Compound & Space group & Theory & Theoretical band gap [eV] & experiment \\
\hline
CsIO$_{3}$ & #160 & LDA & 3.22 & band gap = 4.2 eV (powder) \\